Relaxed structures from a DFT study of Mg on Ti's site in TiO2 (I41/amd)

They can include metastable forms and reference structures, such as a clean host or a free molecule. Learned potentials proposed many of the starting structures, and made any amorphous part.

A periodic cell (MgO48Ti23), relaxed in r2SCAN with forces of up to 0.25 eV/Å left:
72
Lattice="0 0 9.58 -7.5551 7.5551 0 -9.4438 -1.8888 4.79" pbc="T T T"
Ti -3.753 2.843 1.242
Ti -7.549 6.369 1.229
O -5.689 2.825 1.646
O -9.393 6.754 1.563
O -7.593 2.741 3.229
O -3.822 2.812 3.245
O -11.313 6.624 3.162
O -7.546 6.628 3.193
Ti -5.649 -0.949 3.582
Ti -5.668 2.806 3.611
Ti -9.444 3.029 3.633
Ti -9.438 6.741 3.563
O -9.42 4.804 3.886
O -5.704 0.915 4.008
O -1.92 0.998 3.973
O -13.144 4.717 4.006
O -5.706 4.706 3.999
O -9.405 0.645 4.064
O -9.497 -0.433 5.138
O -9.444 2.981 5.503
O -9.46 6.639 5.523
O -5.688 -0.949 5.577
O -13.305 2.845 5.59
O -5.677 2.833 5.602
Ti -5.722 0.928 6.021
Ti -1.96 0.99 5.973
Ti -13.223 4.728 5.98
Ti -5.638 4.692 5.99
Ti -9.457 4.787 6.008
Mg -9.459 1.198 6.195
O -3.801 0.974 6.378
O -15.137 4.791 6.371
O -11.336 4.766 6.398
O -7.547 4.774 6.432
O -7.515 0.996 6.482
O -11.407 1.073 6.486
O -1.895 0.812 7.898
O -5.63 0.924 8.018
O -13.225 4.684 7.963
O -9.442 4.712 7.968
O -5.664 4.702 7.999
O -9.448 0.964 8.186
Ti -7.584 0.91 8.376
Ti -11.331 1.008 8.392
Ti -3.788 0.967 8.381
Ti -7.536 4.636 8.366
Ti -15.109 4.7 8.376
Ti -11.346 4.742 8.398
O -7.5 -0.971 8.767
O -7.525 2.821 8.836
O -3.714 2.837 8.797
O -11.361 2.87 8.826
O -11.335 6.61 8.791
O -7.543 6.553 8.904
O -15.085 4.692 10.348
O -7.517 0.892 10.412
O -11.385 0.968 10.42
O -3.773 0.966 10.369
O -11.279 4.744 10.392
O -7.591 4.636 10.469
Ti -7.491 -0.999 10.74
Ti -7.553 2.687 10.843
Ti -11.308 2.842 10.808
Ti -11.304 6.636 10.762
O -9.429 -0.942 11.054
O -5.626 -0.927 11.159
O -9.45 2.789 11.192
O -13.22 2.868 11.211
O -7.515 -1.119 12.697
O -11.314 2.806 12.8
Ti -9.432 -1.144 12.949
Ti -13.205 2.826 13.194

A periodic cell (MgO48Ti23), relaxed in DD-RSH-CAM with forces of up to 0.16 eV/Å left:
72
Lattice="0 0 9.58 -7.5551 7.5551 0 -9.4438 -1.8888 4.79" pbc="T T T"
Ti -3.743 2.821 1.236
Ti -7.548 6.365 1.39
O -5.689 2.81 1.651
O -9.438 6.575 1.673
O -3.823 2.846 3.206
O -7.58 2.858 3.161
O -11.361 6.645 3.186
O -7.551 6.573 3.233
Ti -5.684 -0.956 3.618
Ti -5.645 2.801 3.61
Ti -9.469 2.923 3.626
Ti -9.502 6.661 3.624
O -5.703 0.932 4.037
O -9.458 1.01 3.991
O -1.935 0.971 4.015
O -13.244 4.716 4.04
O -9.479 4.796 3.992
O -5.659 4.701 4.062
O -9.315 -1.38 5.271
O -9.443 2.988 5.524
O -5.68 -0.977 5.571
O -13.19 2.831 5.578
O -5.693 2.811 5.595
O -9.444 6.655 5.568
Ti -5.727 0.918 6.02
Ti -1.977 0.981 5.97
Mg -9.465 1.12 6.025
Ti -13.202 4.702 6.01
Ti -5.659 4.69 6.013
Ti -9.446 4.755 5.987
O -3.8 0.923 6.416
O -11.326 4.749 6.449
O -7.547 4.71 6.432
O -7.528 0.839 6.452
O -11.399 0.913 6.466
O -15.096 4.588 6.483
O -1.909 1.049 7.912
O -5.651 0.919 7.982
O -13.201 4.722 7.993
O -5.696 4.727 8.001
O -9.407 4.76 7.986
O -9.454 0.917 8.082
Ti -7.619 0.809 8.331
Ti -7.547 4.436 8.348
Ti -11.294 0.964 8.364
Ti -3.813 0.958 8.391
Ti -15.046 4.664 8.426
Ti -11.302 4.734 8.413
O -7.538 -1 8.814
O -7.555 2.737 8.754
O -3.802 2.842 8.829
O -11.317 2.855 8.814
O -11.297 6.62 8.827
O -7.666 7.005 9.076
O -7.562 4.656 10.274
O -7.526 0.913 10.369
O -3.781 0.935 10.364
O -11.383 0.969 10.367
O -15.1 4.701 10.387
O -11.329 4.728 10.363
Ti -7.509 -0.984 10.789
Ti -7.552 2.711 10.849
Ti -11.329 2.826 10.785
Ti -11.325 6.617 10.783
O -9.448 -0.87 11.132
O -5.648 -0.975 11.204
O -13.241 2.821 11.237
O -9.456 2.822 11.195
O -7.553 -0.922 12.703
O -11.345 2.867 12.754
Ti -9.477 -0.657 12.975
Ti -13.22 2.825 13.195
